Bi2Se3 (Pnma), at 1.5 GPa by PBEsol (remark: doubtful) → hole mass (harmonic mean over directions) 0.331 m_e; vs expt.: Bi2Se3 (R-3m) at ambient pressure: hole mass = 0.12 m_e
monoclinic RbOH (rubidium hydroxide) (P2₁/m, no. 11) by PET-MAD-S 1.6+D3(BJ) (machine-learned potential) → volume 16.1 Å³/atom
trigonal C₂SiTa (P3m1, no. 156) by AM05 → formation energy -0.01 eV/atom
tetragonal La₂O₁₀Ti₃Zn (I4̄m2, no. 119), at a pressure of 4 GPa by PET-OMat-S (machine-learned potential) → volume 12.3 Å³/atom
CdSc2O4 (Fd-3m) by PBE → bulk modulus 140 GPa
orthorhombic CdIn₈Ni (C222, no. 21) by PET-OMat-S (machine-learned potential) → formation energy -0.01 eV/atom
CsPbClBr2 (P4/mmm) by PBE → theoretical smallest direct gap 1.355 eV; vs expt.: CsPbClBr2 (alloy, Pnma): band gap = 2.59 eV
monoclinic ordered GaP₀.₈₇₅Sb₀.₁₂₅ (Cm, no. 8), +4.5% uniaxial deformation along [010] by GFN1-xTB (tight binding) → energy relative to the unstrained cell 12.80 meV/atom, uniaxial stress, positive in tension 3.801 GPa
Ni3AuCu2Sn2 (Pm) by PET-OMat-S (machine-learned potential) → lowest optical phonon at the zone centre (negative if imaginary) 46.92 cm⁻¹
natrite (sodium carbonate) by PBE → mean electron effective mass 0.61 m_e
trigonal ordered In₀.₅Ga₀.₅Se₀.₇₅Te₀.₂₅ (P3m1, no. 156), +1% equibiaxial strain in (0001) by PBE+D3(BJ) → strain normal to the (0001) plane -0.682 %
trigonal Al₂C₄Ti₃V₃ (P3m1, no. 156) by MACE-MPA-0 (machine-learned potential) → volume 11.8 Å³/atom
NaCl-type calcium telluride by PBEsol → density 4.456 g/cm³, mean distance to the nearest neighbour 3.150 Å, lattice constant a 6.299 Å, mean distance from the Ca site to its 6 nearest neighbours 3.150 Å; vs expt.: density = 4.33 g/cm³ (B1), a = 6.35 Å (NaCl type, 298 K)
trigonal Al₃CoPt₄ (P3m1, no. 156), in the Rh₄CoAl₃ lattice by PBE → density of states within about 0.2 eV of the Fermi level 0.625 states/eV per atom, spin polarisation near the Fermi level -25.52 %, largest spin moment on one atom 0.933 μB
tetragonal ordered AlP₀.₅As₀.₅ (P4̄m2, no. 115), in the Ga₂PAs lattice by PBE → shear modulus (Hill average) 43.33 GPa, Young's modulus (Hill average) 108.7 GPa, elastic constant C11 139.8 GPa, elastic constant C12 27.81 GPa, elastic constant C13 53.61 GPa
tetragonal AlCMn₂Sc (P4/mmm, no. 123), FM state by PBEsol → bulk modulus 164 GPa
rhombohedral Al₄C₅HfZr (R3m, no. 160), -3% equibiaxial strain in (0001) by PET-MAD-S 1.6 (machine-learned potential) → energy relative to the unstrained cell 32.77 meV/atom, mean in-plane stress, positive in tension -15.55 GPa
orthorhombic HfO₄Sn (Cmmm, no. 65), -1.2% uniaxial deformation along [100] by HSE06@PBE → theoretical band gap 4.26 eV
orthorhombic CNNbV (Pmm2, no. 25) by PET-OMat-S (machine-learned potential) → shear modulus (Hill average) 184.9 GPa, Young's modulus (Hill average) 461.8 GPa, Poisson's ratio (Hill average) 0.249, longitudinal speed of sound in a polycrystal 8.934 km/s, transverse speed of sound in a polycrystal 5.167 km/s, elastic Debye temperature 787.9 K
Co3S4 (Fd-3m), -2% biaxial strain in the (001) plane by PET-MAD-S 1.6 (machine-learned potential) → energy relative to the unstrained cell 9.440 meV/atom, mean in-plane stress, positive in tension -5.565 GPa
tetragonal strontium hafnate by PBEsol (remark: without LO-TO splitting) → highest zone-center phonon frequency 828 cm-1
Fe2PtNi2 (Cm), +1.5% biaxial strain in the (001) plane by PBEsol → net magnetic moment 1.39 μB/atom
rhombohedral ordered Hf₀.₄Ti₀.₆N (R3̄m, no. 166), +1% equibiaxial strain in (0001) by PBE → strain normal to the (0001) plane -0.725 %
monoclinic ordered Sn₀.₂₅Ge₀.₅Si₀.₂₅O₂ (C2/m, no. 12), -1% equibiaxial strain in (001) by rigid-ion Morse (force field) → energy relative to the unstrained cell 3.033 meV/atom, mean in-plane stress, positive in tension -5.064 GPa